Computed values

wurtzite zinc oxide by RPBE → elastic stiffness c33 186 GPa, elastic stiffness c44 37.2 GPa, elastic stiffness c66 41.3 GPa; vs experimental value: C33 211 GPa, C44 44.3 GPa (wurtzite), C66 44.3 GPa (hexagonal, class 6mm)
zinc-blende gallium phosphide in F-43m by PBE → transverse optical phonon frequency at the Γ point 345 cm⁻¹; vs experimental value: zone-centre TO phonon 45.1 meV (Raman scattering)
TiMn2 Laves phase by MS2 → formation energy per atom -0.2 eV per atom; vs experimental value: formation enthalpy -87 kJ/mol (give or take 0.023, at 298 K, by drop calorimetry)
delta-tantalum nitride by r²SCAN → atomization energy per atom 7.33 eV per atom; vs experimental value: TaN (hexagonal, P-62m): cohesive energy 7.8 eV per atom (atomization enthalpy at 298 K, thermochemical cycle)
Ba(IO3)2·H2O in C2/c by vdW-DF2 → formation energy per atom -1.1 eV per atom; vs experimental value: formation enthalpy -1337 kJ/mol for Ba(IO3)2(H2O) (monoclinic, 298 K)
CaWO4 in I41/a by r2SCAN, Reuss's bound at 300 K → B0 79 GPa; vs experimental value: bulk modulus 80.54 GPa (tetragonal, 293 K, adiabatic, Hill average of single-crystal elastic constants)
D022 NbAl3 in I4/mmm by PBE → formation energy per atom -0.4 eV per atom
C14 HfMn2 by revPBE → μ_spin(Hf) 0.02 μB, μ_spin(Mn) 1.47 μB
manganese metagermanate in Pbca by r2SCAN+U (remark: in its own antiferromagnetic order) → net magnetization 0.0 μB/atom
B2 ScIr by PBE+D3 → net magnetization 0.0 μB/atom
rock-salt vanadium monoxide by PBEsol → formation energy per atom -1.6 eV per atom; vs experimental value: formation enthalpy -431.8 kJ/mol (face-centred cubic, 298 K)
eulytine-type bismuth germanate by RPBE → static dielectric constant 16; vs experimental value: static permittivity 16.3